Computed values

r²SCAN+D3 gives cubic perovskite KZnF₃ (remark: of the electrons alone, at long wavelengths) a refr. index of 1.51 and a birefringence of 0.000. When KZnF3 (Pm-3m) is measured, the refractive index is 1.53 (at 589 nm).
PET-OMat, Reuss's bound at 300 K, on a structure that the potential relaxed and DFT didn't gives alpha-Sr3(PO4)2 in R-3m an incompressibility of 74 GPa. In the lab, Sr3(PO4)2 (R-3m) shows a bulk modulus of 89.5 GPa (powder, room-temperature synchrotron XRD in multianvil press to 20 GPa).
LAK predicts that Ti₂SnC MAX phase has an incompressibility of 141 GPa. Experiment gives Ti2SnC (P63/mmc) a bulk modulus of 152 GPa (211 MAX phase, hexagonal, powder, 300 K, high-pressure synchrotron XRD in DAC).
r²SCAN+D4 gives cubic diamond (C) a second-order elastic constant C33 of 1120 GPa, a second-order elastic constant C44 of 593 GPa and a second-order elastic constant C66 of 593 GPa. In experiments on C (Fd-3m), the C44 is 550 GPa (diamond).
HSEsol gives cubic ScNi intermetallic in Pm-3m an E_f of -0.50 eV per atom. Experimentally, it has a formation enthalpy of -89.3 kJ/mol, or -0.463 eV per atom (give or take 0.024, by direct synthesis calorimetry).
SCAN predicts that orthorhombic barium bismuth indium selenide (Ba₂BiInSe₅) in Cmc2₁ has a volume per atom of 30.9 Å³ per atom. In the lab, it shows a volume of 30.29 Å³/atom (293 K, diffraction).
DFT-PBE predicts that cubic UAl₃ intermetallic in Pm-3m has an E_f of -0.16 eV per atom. Experiment gives it a formation enthalpy of -114.3 kJ/mol.
BEEF-vdW gives tetragonal cobalt boride (Co₂B) in I4/mcm an E_f of -0.20 eV per atom.
PBE0 gives rock-salt MnO in Fm-3m a m_spin(Mn) of 4.25 μ_B. Experimentally, it has an ordered moment of 4.58 μB (for Mn).
vdW-DF3-opt2 predicts that orthorhombic CsSCN in Pnma has an E_f of -0.52 eV per atom. Experimentally, it has a formation enthalpy of -50 kcal/mol (298 K, thiocyanate).
LAK predicts that orthorhombic chromium boride (Cr₃B₄) in Immm has a m_spin(Cr) of 1.86 μ_B.
DFT (LDA) gives ZrTe3O8 in Ia-3 (remark: of the electrons alone, at long wavelengths) a refr. index of 2.28 and a birefringence of 0.000.
vdW-DF-cx gives LiGdF4 in I41/a a net magnetic moment μ of 1.17 μB/atom.
BLYP predicts that Fe2P-type Ni₂P has a unit-cell parameter a of 5.975 Å and a c lattice constant of 3.471 Å. Experiment gives it a = 5.864 Å (Ni2P type, 298 K, powder XRD).
revPBE+D3 gives NaOsO3 in Pnma a calculated smallest valence-to-conduction band separation at the same k-point of 0.26 eV. In the lab, NaOsO3 (Pnma) shows a band gap of 0.1 eV (extrapolated to 0 K, by optical conductivity).
r²SCAN+D4 predicts that smithsonite (ZnCO₃) in R-3c has a shear modulus (isotropic average) of 59.9 GPa, an E (polycrystalline average) of 157 GPa, a Poisson's ratio (polycrystalline average) of 0.312, a second-order elastic constant C11 of 274 GPa, a second-order elastic constant C12 of 121 GPa and a second-order elastic constant C13 of 86.7 GPa.
PBE0 gives cubic Na₂S a calculated band gap Eg of 4.19 eV.
DFT-r2SCAN predicts that delafossite AgInO₂ in R-3m has a cohesive energy of 3.98 eV per atom.
DFT-r2SCAN predicts that B33 ZrPt has a unit-cell parameter a of 3.443 Å, a b-axis length of 10.398 Å and a c lattice constant of 4.276 Å.
HSE06+D3 predicts that hexagonal cesium arsenide (Cs₃As) in P6₃cm has an E_f of -0.41 eV per atom.
PET-MAD (a learned potential that was trained on r²SCAN), at its own relaxed structure and not DFT's predicts that orthorhombic cadmium antimonide (CdSb) in Pbca has an E_f of -0.11 eV per atom. In the lab, it shows a formation enthalpy of -0.0746 eV/atom (298 K).
vdW-DF-cx predicts that cubic MnPd intermetallic in Pm-3m has a m_spin(Mn) of 3.69 μ_B. Measurements on MnPd (CuAuI type, P4/mmm) find an ordered moment of 4.4 μB (for Mn, 298 K, neutron diffraction).
revTPSS predicts that oldhamite (CaS) (remark: without LO-TO splitting) has an ω_max(Γ) of 228 cm⁻¹. In the lab, it shows a highest zone-centre phonon of 229 cm⁻¹ (single crystal, infrared reflection).
r²SCAN0 gives monoclinic AsSeI in P2₁/c a volume per atom of 33.7 Å³ per atom. As measured, it has a volume of 30.09 Å³/atom (diffraction).